First-principles data

Q: What does PBEsol, with the gap widened to HSE06's give for Cs2BaBr4 [I-42d]?
A: The optical dielectric constant ε_∞ with the gap opened to match HSE06 is 2.9 and the static dielectric constant with the band gap corrected to the HSE06 value is 11.8.

Task: estimate the hybrid DFT (HSE06) result for MgPtO3 [R3c].
Answer: computed band gap 2.8 eV

Q: What does DFT (r2SCAN) give for Ti3InO [Cmcm]?
A: The formation enthalpy is -1.3 eV per atom.

Task: estimate the DFT (PBEsol) result for Ni3RhGa4 [P4/mmm].
Answer: formation enthalpy -0.5 eV per atom

Task: estimate the DFT (r2SCAN) result for Sc2TiO5 [Cmc21].
Answer: electronic part of the relative permittivity (ε_el) 4.40, minimum optical vibrational frequency 113 1/cm, top of the phonon spectrum at Γ with the LO–TO correction applied 856 1/cm and polar coupling factor 1/ε(∞) − 1/ε(0) 0.174

Task: estimate the HSE06+D3 result for P4O3 [Pnma].
Answer: net magnetization 0.0 μB/atom

Task: estimate the Boltzmann equation in r2SCAN result for β-Mg2Si.
Answer: r2SCAN BTE coherent share of κ_lat at room temperature 1.04 %, lattice thermal conductivity anisotropy ratio κ_max/κ_min at room temperature (BTE, r2SCAN) 1.00, κ_lat along the lowest-conductivity axis (T = 300 K, BTE, r²SCAN) 12.44 W/m·K, r2SCAN BTE mode-averaged phonon linewidth normalized by frequency at room temperature 1.39 %, Tr(κ_L)/3 at room temperature from DFT (r2SCAN) and the Boltzmann transport equation 12.44 W/m·K and r²SCAN κ_l,avg at room temperature and grain size d = 20 nm 5.32 W/m·K
In experiments on Mg2Si (Fm-3m), the thermal conductivity is 8.75 W/(m K) (300 K, total thermal conductivity).

Q: What does r2SCAN+rVV10 give for La3HgO [Pm-3m]?
A: The average volume per atom is 25 A^3/atom.

Task: estimate the Ziman's formula (on r2SCAN's electron-phonon coupling, with PBEsol's spin-orbit correction) result for Ta4Ru [I4/m].
Answer: (1/ρ)(dρ/dT) of the phonon-limited resistivity at room temperature in r2SCAN with any SOC correction 0.359 % per K

Q: What does r2SCAN+rVV10 give for Ca3Ge2As4 [P21/c] (remark: without LO-TO splitting)?
A: The highest-frequency Γ mode without LO–TO splitting is 294 1/cm.

Task: estimate the Boltzmann equation in r2SCAN, with La's mass set to 164.9 result for La2Sn2O7 pyrochlore (temperature: 300, mass of: La, mass: 164.9).
Answer: wave-like tunneling fraction of the lattice thermal conductivity at room temperature from the Boltzmann transport equation in r2SCAN with the mass of one element altered 6.00 %, r2SCAN BTE 4ph share of heat-carrying phonon scattering at room temperature with mass substitution on one element 6.0 %, mean free path Λ_50 at which the normalized cumulative κ_lat reaches 0.5 (r²SCAN BTE, one element's mass modified, T = 300 K) 134.6 nm, lattice thermal conductivity along the a axis at room temperature from the Boltzmann transport equation in r2SCAN with the atomic mass of one element changed 6.77 W/m·K, r2SCAN lattice thermal conductivity κ_lat in the b direction at room temperature from the Boltzmann transport equation with one element's mass altered 6.77 W/m·K and c-axis lattice thermal conductivity at room temperature from the Boltzmann transport equation in r2SCAN with the atomic mass of one element altered 6.77 W/m·K

Q: What does DFT (r2SCAN) give for BaNi2P2 [I4/mmm]?
A: The average volume per atom is 18 A^3/atom.

Task: estimate the HSE06+D3 result for Sm2H4Se [R-3m] (remark: 4f moments left out).
Answer: net magnetization 0.0 μB/atom

Q: What does Boltzmann equation in r2SCAN+U+rVV10 give for TiGeO3 [R-3]?
A: The wave-like tunneling fraction of the lattice thermal conductivity at room temperature from the Boltzmann transport equation with r2SCAN+U is 3.32 %, the mean fractional linewidth ⟨Γ/ω⟩ at room temperature from the r2SCAN+U phonon Boltzmann equation is 3.27 % and the directionally averaged lattice thermal conductivity κ_lat at room temperature from r2SCAN+U with van der Waals corrections is 11.95 W/m·K.

Task: estimate the DFT (r2SCAN) result for Sr2Zn3Al [P-6m2].
Answer: net magnetization 0.0 μB/atom

Q: What does r2SCAN+rVV10 give for PbBi6O12 [R-3]?
A: The ρ is 9.45 g/cm³, the energy above the convex hull of competing phases is 82 meV per atom, the cohesive energy is 3.90 eV per atom and the DOS(E_F) is 0.48 per eV per atom.

Task: estimate the DFT (r2SCAN) result for LaCd2Al3 [P6/mmm].
Answer: ρ 5.64 g/cm³, energy above the convex hull of competing phases 134 meV per atom and DOS(E_F) 0.50 per eV per atom

Q: What does AMSET without the carriers' screening of phonons (r2SCAN's bands fitted to HSE06's, with spin-orbit coupling) give for ordered In0.75Al0.25P [P-43m]?
A: The ratio of POP to total scattering rate for holes in the pristine crystal at T = 900 K is 86 %, the thermoelectric power factor (PF) anisotropy ratio, best/worst axis, with hole doping optimized for the best axis (AMSET, T = 900 K) is 1.0, the doping-optimised p-type AMSET power factor along the most favourable axis at 900 K is 51.6 μW/(cm K²), the AMSET-predicted p-type electrical conductivity at a carrier density of 10¹⁹ cm⁻³ and T = 900 K is 30 S/cm and the AMSET-calculated mobility at 900 K for a hole concentration of 10¹⁹ cm⁻³ is 19 cm² V⁻¹ s⁻¹.

Task: estimate the Boltzmann equation in the hybrid HSE06, with O's mass set to 38.4 result for CaFe2O4-type BaHo2O4 (temperature: 300, mass of: O, mass: 38.4).
Answer: proportion of lattice thermal conductivity due to interband phonon tunnelling at room temperature (Boltzmann transport, HSE06, modified mass for one element) 10.64 %, four-phonon scattering fraction for heat-carrying phonons at room temperature (BTE, HSE06, one element's mass changed) 6.1 %, Λ_50% of κ_L accumulation (300 K, BTE, HSE06, one element's mass changed) 25.2 nm, HSE06 phonon BTE thermal conductivity in the a direction at room temperature with a modified mass for one atomic species 2.81 W/m·K, κ_ph,b (300 K, HSE06 BTE, modified mass for one atomic species) 6.02 W/m·K and c-axis κ_L at room temperature (HSE06, phonon BTE, one element's mass modified) 2.61 W/m·K

Task: estimate the DFT (r2SCAN) result for LaTcN3 [C2/c].
Answer: average volume per atom 16 A^3/atom

Q: What does PET-MAD scaled to r2SCAN, in a cluster expansion on structures that the potential relaxed and DFT didn't give for BaGa2SiSe6 [P1] (pair: Ga Si)?
A: The critical temperature for disordering from a machine-learned interatomic potential's cluster expansion, scaled to density functional theory is 500 K, the complete disordering temperature (MLIP-based cluster expansion, scaled to DFT) is 530 K, the antisite fraction at 1000 K (MLIP cluster expansion scaled to DFT) is 66.7 % and the DFT-scaled ordering energy (ML potential cluster expansion) is 14 meV per atom.

Task: estimate the phonons alone in r2SCAN, at 300 K result for TiMoTc2 [Fm-3m].
Answer: electronic mean free path ℓ at room temperature from r²SCAN, with any spin–orbit coupling correction included 21.9 nm and phonon contribution to the electrical resistivity at room temperature at the r2SCAN level, with any spin-orbit coupling (SOC) correction included 10.80 micro-ohm cm

Q: What does DFT (r2SCAN) give for ScAu2In [Fm-3m]?
A: The compression modulus is 117 GPa.

Task: estimate the HSE06+D3 result for Ag2SnTe2Se [Cmc21].
Answer: computed minimum direct band gap 0.66 eV, ρ 6.17 g/cm³ and energy above the convex hull of competing phases 90 meV per atom

Q: What does r2SCAN+rVV10 give for the RbMg4P3(0001) surface [R-3m] (remark: may be polar)?
A: The surface formation energy is 0.8 J/m².

Q: What does AMSET without the carriers' screening of phonons (r2SCAN's bands fitted to HSE06's, with spin-orbit coupling) give for Ba3BiN [P63/mmc]?
A: The ratio of POP to total scattering rate for holes in the pristine crystal at T = 600 K is 99 %, the thermoelectric power factor (PF) anisotropy ratio, best/worst axis, with hole doping optimized for the best axis (AMSET, T = 600 K) is 1.9, the doping-optimised p-type AMSET power factor along the most favourable axis at 600 K is 5.3 μW/(cm K²), the AMSET-predicted p-type electrical conductivity at a carrier density of 10¹⁹ cm⁻³ and T = 600 K is 41 S/cm and the AMSET-calculated mobility at 600 K for a hole concentration of 10¹⁹ cm⁻³ is 25 cm² V⁻¹ s⁻¹.

Task: estimate the DFT (r2SCAN) result for the Ac3Pt8Au(11-26) surface [R3m].
Answer: surface formation energy 1.3 J/m²

Task: estimate the Boltzmann equation in r2SCAN+rVV10 result for MgCdZn2Te4 [I-42m].
Answer: r2SCAN BTE coherent share of κ_lat at room temperature 1.43 %, lattice thermal conductivity anisotropy ratio κ_max/κ_min at room temperature (BTE, r2SCAN) 1.13, κ_lat along the lowest-conductivity axis (T = 300 K, BTE, r²SCAN) 5.77 W/m·K, r2SCAN BTE mode-averaged phonon linewidth normalized by frequency at room temperature 1.15 % and Tr(κ_L)/3 at room temperature from DFT (r2SCAN) and the Boltzmann transport equation 6.25 W/m·K

Task: estimate the HSE06 with spin-orbit coupling where it matters, averaged at 300 K result for Zn3SbI3 [Pm] (carriers: both).
Answer: direction-averaged hole mass from HSE06 0.34 m_e

Q: What does DFT (r2SCAN) give for the HfCo2Si2(116) surface [I4/mmm] (spin-paired calculation)?
A: The surface formation energy is 2.3 J/m².

Q: What does G₀W₀@r2SCAN give for Zr4ZnSi [P4/mcc]?
A: The hot-electron lifetime at 2 eV (G0W0) is 4.8 fs, the inelastic mean free path (IMFP) of 2 eV electrons from G₀W₀ is 1.5 nm, the inelastic mean free path (IMFP) of 5 eV electrons from G₀W₀ is 0.3 nm, the τ_h at 2 eV (G₀W₀) is 2.2 fs and the hole IMFP at 2 eV (G0W0) is 0.7 nm.

Task: estimate the HSE06, on the structure from r2SCANh result for Ca2GeO4 [Pnma].
Answer: ion-clamped dielectric constant from the HSE06 hybrid functional 2.86